Formula; Symmetry; measured; Method; Result
NbON; Fdd2; NbON (P21/c): volume = 10.65 Å³/atom (diffraction); r2SCAN; atomic volume 10.8 A^3/atom
MgBa2SbO6; Fm-3m; -; r2SCAN; "unscreened plasma frequency 1.63 eV; root-mean-square Fermi velocity 1.54 ×10⁵ m/s; electrical resistivity times electron MFP 31.8 ×10⁻¹⁶ Ω m²; spin polarisation of the current -100 %"
PbRhSr; C2/m; -; r2SCAN; "interband part of Im ε(ω) at a photon energy of 0.5 eV 26; interband part of Im ε(ω) at a photon energy of 0.75 eV 27; interband part of Im ε(ω) at a photon energy of 1 eV 26; interband part of Im ε(ω) at a photon energy of 1.25 eV 22; interband part of Im ε(ω) at a photon energy of 1.5 eV 22; interband part of Im ε(ω) at a photon energy of 2 eV 15"
α-tin selenide; -; -; r2SCAN+rVV10; "stiffness matrix element C44 35.8 GPa; stiffness matrix element C55 21.3 GPa; stiffness matrix element C66 18.7 GPa"
Co2KCsCl8; P-1; -; r2SCAN+U+rVV10 shifted to the HSE06 gap; "n(589 nm) at 55° from the b axis 1.88; principal refractive index at 589 nm (axis inclined 37° to c) 1.91; n(589 nm) at 48° from the b axis 1.92"
C2H8Cl2CuN4; C2/c; -; r2SCAN+rVV10; effective mass of holes in the b direction 22 m₀
K3PrPm2O6; C2/m; -; r2SCAN; E(VB) − E(VB−1) 0.00 eV
Tl3OAt; P6_3/mmc; -; HSE06; "theoretical lowest direct bandgap 1.59 eV; theoretical Eg^SOC 1.27 eV; theoretical minimum direct band gap with spin-orbit coupling 1.27 eV"